Calculated properties

RbInGeCl6 (P-1) was studied in r²SCAN, where its enthalpy of formation equals -1.45 eV per atom.
Within r²SCAN, LuScMn2Si2 (P21/c, No. 14) is found to have an enthalpy of formation of -0.66 eV per atom.
CoInO3 (P31c, No. 159) (NM calculation) was studied in r2SCAN+U, where its enthalpy of formation equals -1.49 eV per atom.
Within r²SCAN, BaV3NS4 (P21) is found to have an enthalpy of formation of -1.45 eV per atom.
Within r2SCAN+rVV10, WMoO5 (I-42d) is found to have an enthalpy of formation of -2.12 eV per atom.
Li3Mn8O16 (Pm) was studied in r2SCAN+U, where its enthalpy of formation equals -2.00 eV per atom.
Within r²SCAN, Sr3YSb3 (R3c, No. 161) (NM calculation) is found to have an enthalpy of formation of -1.32 eV per atom.
Within r²SCAN, KOsBeH7 (C2) is found to have an enthalpy of formation of -0.22 eV per atom.
Within r²SCAN, Ba3ScRhBi4 (P-4m2, No. 115) is found to have an enthalpy of formation of -0.82 eV per atom.
Within r²SCAN, RuNb2O5 (Cm, No. 8) is found to have an enthalpy of formation of -2.44 eV per atom.
Within r²SCAN, InZrN (P4/nmm, No. 129) is found to have an enthalpy of formation of -1.27 eV per atom.
Rh5As2 (P63cm) was studied in r2SCAN+rVV10, where its enthalpy of formation equals -0.27 eV per atom.
AgPt2S3 (C2/m, No. 12) was studied in r²SCAN, where its enthalpy of formation equals -0.39 eV per atom.
BaFe2P4 (I4/mmm, No. 139) was studied in r²SCAN, where its enthalpy of formation equals -0.57 eV per atom.
Within r²SCAN, Pt2Si (I4/mmm) is found to have an enthalpy of formation of -0.77 eV per atom. When Pt2Si (I4/mmm) is measured, the formation enthalpy is -190 kJ/mol (298.15 K, calorimetry).
GaSnNO4 (P21, No. 4) was studied in r2SCAN+rVV10, where its enthalpy of formation equals -1.60 eV per atom.
Within r²SCAN, In3N (P3m1, No. 156) is found to have an enthalpy of formation of -0.02 eV per atom.
Within r²SCAN, NiAs-type CoSe (P63/mmc) is found to have an enthalpy of formation of -0.22 eV per atom. In experiments on CoSe (P63/mmc), the formation enthalpy is -14.6 kcal/mol (298 K).
Mg2SnMoSe6 (P1, No. 1) was studied in r2SCAN+rVV10, where its enthalpy of formation equals -0.89 eV per atom.
Cs2InSbCl6 (Fm-3m) was studied in HSEsol, where its enthalpy of formation equals -1.43 eV per atom.
ZnAl2GeSe6 (Cc, No. 9) was studied in r2SCAN+rVV10, where its enthalpy of formation equals -0.70 eV per atom.
Within r2SCAN+rVV10, NbCuAu3As3 (C2/m, No. 12) is found to have an enthalpy of formation of -0.15 eV per atom.
ThMnFeAl2 (I-4m2, No. 119) was studied in r²SCAN, where its enthalpy of formation equals -0.18 eV per atom.
SnWSe5 (P63mc, No. 186) was studied in r2SCAN+rVV10, where its enthalpy of formation equals -0.22 eV per atom.
Within r2SCAN+rVV10, K5NaHg3PbSn2 (Amm2) is found to have an enthalpy of formation of -0.29 eV per atom.
titanium (Ibam, No. 72) (NM calculation) was studied in r²SCAN, where its enthalpy of formation equals 0.01 eV per atom.
Within r2SCAN+rVV10, ZnBe2Se3 (P61, No. 169) is found to have an enthalpy of formation of -0.89 eV per atom.
LaYb2N3 (R-3m, No. 166) was studied in r²SCAN, where its enthalpy of formation equals -1.51 eV per atom.
magnesium silicofluoride (Pn-3, No. 201) was studied in r²SCAN, where its enthalpy of formation equals -3.61 eV per atom.
InAlSn3N4 (R3m) was studied in r2SCAN+rVV10, where its enthalpy of formation equals -0.30 eV per atom.
Within r²SCAN, Co3Ni3P2S (P-62m, No. 189) is found to have an enthalpy of formation of -0.27 eV per atom.
Within r2SCAN+rVV10, Cu(OH)Br (P21/c, No. 14) is found to have an enthalpy of formation of -0.72 eV per atom.